Simulation summary

magnesium tin telluride Mg2SnTe4 (space group I-42m) / BLYP+D3(BJ) / average volume per atom 34 A^3/atom
Li14N6O3P2 (space group P-3), +1.2% (0001) biaxial strain / PET-OMat-S (machine-learned potential) / average volume per atom 9 A^3/atom
MgZrNi intermetallic (space group P-62m) / MS0 / average volume per atom 17 A^3/atom
Mg3MnN2O (space group P4/mmm) / DFT-HSE06 (remark: doubtful) / average volume per atom 11 A^3/atom
yttrium iridium germanide YIrGe2 (space group Cmcm), at a pressure of 3 GPa / DFT-PBEsol / average volume per atom 19 A^3/atom
scandium indium sulfide ScIn3S6 (space group R-3) / DFT-HSE06 / average volume per atom 22 A^3/atom
Ge2O8TiZr (space group I-4), +2.4% (001) biaxial strain / SevenNet-0 (machine-learned potential) / average volume per atom 11 A^3/atom
CaGdSSe (space group P4mm) / DFT-r2SCAN (remark: not the ground state) / average volume per atom 24 A^3/atom
cadmium mercury zinc sulfide Cd3Hg2Zn3S8 (space group P3m1), -0.5% [0001] uniaxial strain / DFT-r2SCAN / average volume per atom 23 A^3/atom
TaNb6WC4 (space group P3m1), at 8 GPa / DFT-HSE06 / average volume per atom 13 A^3/atom
hafnium zirconium vanadium nitride HfZr2VN4 (space group Cm), +0.75% [100] uniaxial strain / DFT-PBEsol / average volume per atom 11 A^3/atom
Sr2TiRuO6 (space group P4/mmm), P4/mmm order with 33% unlike pairs / DFT-r2SCAN / average volume per atom 12 A^3/atom
zinc-blende BeSe (space group F-43m) / PET-OMat-S+D3(BJ) (machine-learned potential) / average volume per atom 17 A^3/atom
GaSSe (space group P-1) / DFT (LDA) / average volume per atom 22 A^3/atom
KUCuTe3 (space group Cmcm) / MACE-MPA-0 (machine-learned potential) / average volume per atom 33 A^3/atom
MnAu9Pt2 intermetallic (space group P4/mmm) / PET-OMat-S (machine-learned potential) / average volume per atom 17 A^3/atom
lanthanum gold zinc silicide LaAuZn2Si (space group Imm2), -1.2% [100] uniaxial strain / PET-MAD-S 1.6 (machine-learned potential) / average volume per atom 19 A^3/atom
CO2 (space group P6322) / WC / average volume per atom 9 A^3/atom [observed: CO2 (Pa-3): volume 14.82 Å³/atom (150 K, diffraction)]
thallium niobium oxide TlNbO4 (space group P2/c) / DFT-PBEsol / average volume per atom 13 A^3/atom
thallium sodium chloride TlNa4Cl5 (space group Immm) / DFT (LDA) / average volume per atom 23 A^3/atom
Mo3S6Se2W (space group Imm2), at a pressure of 1 GPa / GFN1-xTB (tight binding) (remark: doubtful: it relaxed to a cell whose proportions differ from the given one's by over 8%) / average volume per atom 18 A^3/atom
ScIn3N4 (space group Pm-3m) / DFT (LDA) / average volume per atom 12 A^3/atom
W6SeS3 (space group Amm2) / rVV10 / average volume per atom 18 A^3/atom
Cd5HgSe3Te3 (space group P3m1) / SevenNet-l3i5 (machine-learned potential) / average volume per atom 33 A^3/atom
V2PtNi3 intermetallic (space group P4/mmm) / PET-OMat-S (machine-learned potential) / average volume per atom 12 A^3/atom
InSbSe2 (space group P4/mmm) / optPBE-vdW / average volume per atom 27 A^3/atom
CoIr2Pd2 (space group I4/mmm) / DFT-PBEsol / average volume per atom 13 A^3/atom
neodymium telluride NdTe3 (space group Cmcm) / r2SCAN+D3(BJ) / average volume per atom 31 A^3/atom [observed: NdTe3 (Ama2): volume 30.64 Å³/atom (diffraction)]
tetragonal O4TiZn2 / DFT-r2SCAN / average volume per atom 11 A^3/atom [observed: volume 10.81 Å³/atom (diffraction)]
ordered Cd0.5Zn0.5Se (space group P3m1) / Stillinger-Weber (force field) / average volume per atom 25 A^3/atom
tetragonal rutile O2Sn / DFT-PBEsol / average volume per atom 12 A^3/atom [observed: volume 11.92 Å³/atom (diffraction)]
BrI2NbO (space group C2/m), -0.5% (010) biaxial strain / rev-vdW-DF2 / average volume per atom 29 A^3/atom